CeTeCl, (001)-cut slab, approximately 8 Å thick by DFT-LDA => max. atomic spin moment ms 0.955 Bohr magnetons
GdNaSe2 in R-3m, #166, (11-20) slab, film thickness 8.3 Å by optPBE-vdW => max. atomic spin moment ms 6.761 Bohr magnetons
GdS2 in P21/c, #14, (001) slab, film thickness 11.6 Å by GGA-PBEsol => max. atomic spin moment ms 6.923 Bohr magnetons
Mg2CoAs2O8 in P-1 by HSE => max. atomic spin moment ms 2.717 Bohr magnetons
Al2CaO4 in P21/m, #11, Zr dopant on an Al site (Zr_Al) (site 2 of 2), substituted fraction x = 1/8 by HSE (remark: doubtful: differences from other cells or methods may come from unequal k-meshes, smearings or other settings) => max. atomic spin moment ms 0.364 Bohr magnetons
Fe4Cs7F15 in P21/c, #14 by PBEsol+SOC => max. atomic spin moment ms 3.638 Bohr magnetons, magnitude of the largest atomic orbital magnetic moment 0.105 Bohr magnetons
IrCa4O6 in R-3c, #167 by r²SCAN => max. atomic spin moment ms 0.508 Bohr magnetons [lab value: ordered moment = 0.42 μB (for Ir, taking the moments' arrangement from a calculation, at 4 K, by neutron diffraction, on a powder)]
Cd2MgSSe2 in P3m1, #156, Bi dopant on a Se site (Bi_Se) (next to 3 Cd and 3 Mg), substituted fraction x = 1/18 by HSE12 => max. atomic spin moment ms 0.287 Bohr magnetons
Cs4RbCuO2Se in P4/mmm, F substituting for O, 1 in 8 by r²SCAN => max. atomic spin moment ms 0.014 Bohr magnetons
InZnMoF6 in P312, #149, (11-20) slab, film thickness 11.0 Å by N12 => max. atomic spin moment ms 2.514 Bohr magnetons
KBiS2 in P-3m1, neutral Bi vacancy, 36-atom cell by LAK => max. atomic spin moment ms 0.135 Bohr magnetons
Nb2Cu3O8 in P-1, #2, Au dopant on a Cu site (Au_Cu) (site 1 of 2), substituted fraction x = 1/6 by r²SCAN (remark: not the ground state) => max. atomic spin moment ms 0.662 Bohr magnetons
VRu3Si2 in P4/mmm, (110) surface, 8.2 Å film by rMS-RPBEl (remark: doubtful) => max. atomic spin moment ms 0.491 Bohr magnetons
AlGaCu2O4 in P-3m1, #164, Mg dopant on a Cu site (Mg_Cu), x_Mg = 12.5% by r²SCAN => max. atomic spin moment ms 0.078 Bohr magnetons
CuRaB2O5 in C2, #5, neutral native Cu interstitial (Cu_i), simulation box of 27 atoms by r²SCAN => max. atomic spin moment ms 0.653 Bohr magnetons
Gd2Ge2O7 in C2/m, #12 by r²SCAN => max. atomic spin moment ms 6.920 Bohr magnetons
NiCu3Pd4Mn in Fmm2, #42 by GGA-PBEsol => max. atomic spin moment ms 3.571 Bohr magnetons, ΔE_mix vs. I4/mmm MnPd4Cu4 and I4/mmm MnPd4Ni4 5.796 meV/atom
Ag6Rb6SbSe17 in C2, #5 by GGA-PBEsol => max. atomic spin moment ms 0.259 Bohr magnetons
CrAsTe in P213, #198 by r²SCAN+rVV10 => max. atomic spin moment ms 3.126 Bohr magnetons
orthorhombic InLaO3 in Pnma, #62, Re dopant on an In site (Re_In), substituted fraction x = 1/8 by HSE (remark: doubtful: differences from other cells or methods may come from unequal k-meshes, smearings or other settings) => max. atomic spin moment ms 1.225 Bohr magnetons
CrSeI in P21/m, #11 by rVV10 => max. atomic spin moment ms 2.970 Bohr magnetons
Fe2P2O7 in C2/m, #12, (010) slab, film thickness 8.0 Å by HSE => max. atomic spin moment ms 3.501 Bohr magnetons
Fe-langasite Fe3Sr3Si2SbO14 by r²SCAN (remark: not the ground state) => max. atomic spin moment ms 3.897 Bohr magnetons [lab value: ordered moment = 4.31 μB (for Fe, 1.8 K, neutron powder diffraction)]
MnAgBr3 in C2/m, #12, (110) slab, film thickness 11.5 Å by r²SCAN (remark: doubtful: the result may have an error that comes from the set-up or the analysis) => max. atomic spin moment ms 4.609 Bohr magnetons
MnAs2F12 in P-1, sheet, 1 layer by HSE => max. atomic spin moment ms 4.481 Bohr magnetons
MnZnY2O6 in C2/m, #12 by r²SCAN+rVV10 => max. atomic spin moment ms 2.622 Bohr magnetons
MnIrBa2O6 in Fm-3m, #225 by r²SCAN => max. atomic spin moment ms 3.469 Bohr magnetons
CoBa2B2O6 in C2/m, #12, (100) slab, film thickness 8.3 Å by r²SCAN+rVV10 (remark: not the ground state) => max. atomic spin moment ms 2.626 Bohr magnetons
ReSrF6 in R-3, #148 by GGA-PBEsol => max. atomic spin moment ms 2.349 Bohr magnetons
CuNiO2 in C2/m by HSE (remark: doubtful) => max. atomic spin moment ms 1.657 Bohr magnetons
RhFeBaAs2 in I-4m2, #119, (100) slab, film thickness 4.0 Å by mTASK => max. atomic spin moment ms 3.198 Bohr magnetons
CrBr2 in P42/mnm, (001) surface, 7.5 Å film by vdW-DF2 => max. atomic spin moment ms 3.815 Bohr magnetons